First-principles data

compound  space group  method  volume by the RPA [Å³ per atom]  experiment
Ti3GaC  Cmcm  the RPA on the volume (on r²SCAN's orbitals)  14.09  -
Hg2SeS  P-4m2  the RPA on the volume (on r²SCAN's orbitals)  27.32  -
Cu3Au-type Pd3Pb  -  the RPA on the volume (on r²SCAN's orbitals)  16.54  volume 16.16 Å³/atom (diffraction)
Sc2ZnN  Cmcm  the RPA on the volume (on r²SCAN's orbitals)  15.10  -
AuGa  Pnma  the RPA on the volume (on r²SCAN's orbitals)  17.45  volume 17.14 Å³/atom (diffraction)